| Formula | Space group | Theory | Atomic volume [Å³/atom] | experiment |
|---|---|---|---|---|
| Cs3CoFeO5 | Cmcm | r2SCAN+U | 21.1 | - |
| Ba3Dy4O9 | P-62c | r2SCAN | 17.0 | Ba3Dy4O9 (R3): volume 17.13 Å³/atom (diffraction) |
| LaNd3Fe4O12 | No. 6 | r2SCAN+U | 12.0 | - |
| LiMg2Si | No. 225 | PBE | 18.1 | - |
| CeScOs2Si4 | No. 71 | PBE | 17.5 | - |
| SrLaFeTcO6 | No. 4 | r2SCAN | 12.3 | - |
| Cs2TeO4 | P-3m1 | PBE | 26.0 | - |
| Rb2MnF6 | No. 186 | r2SCAN+U | 16.1 | volume 15.67 Å³/atom (diffraction) |
| Si3H3OBr7·H2O | P1 | r2SCAN+D4 | 23.5 | - |
| NaNiVF6 | No. 146 | r2SCAN+U | 12.6 | - |
| Ca2YTaO6 | No. 14 | PBE | 13.3 | - |
| LiCa2FeN2 | No. 132 | r2SCAN | 15.5 | - |
| LiNi3O4 | No. 98 | HSE06 | 8.7 | - |
| CuHgSbSe3 | No. 36 | r2SCAN | 26.6 | - |
| Sc2Be2C2S | R-3m | r2SCAN | 11.5 | - |
| testibiopalladite (PdSbTe) | - | PBE | 24.4 | volume 23.27 Å³/atom (diffraction) |
| Hf4Re5Be3 | No. 194 | r2SCAN | 15.8 | - |
| Th2ICl7 | C2 | r2SCAN+rVV10 | 30.9 | - |
| Li3Ni4IrGa2 | R-3m | r2SCAN | 11.3 | - |
| CrFe5N2 | C2 | PBE | 10.1 | - |
| LiAuO2 | No. 53 | PBE | 12.3 | - |
| LaAgSb2 | P4/nmm | r2SCAN+rVV10 | 26.4 | - |
| VOsIrZn | F-43m | PBE | 13.8 | - |
| CaNb3O6 | P-62m | r2SCAN | 13.3 | - |